r2SCAN gives Rb2KRhF6 in I4/m a volume of 17.6 Å3/atom. Measurements on Rb2KRhF6 (Fm-3m) find a volume of 17.48 Å³/atom (diffraction).

r2SCAN gives CuAsSe2 in Pna21 a calculated minimum vertical gap between the valence and conduction bands of 0.28 eV.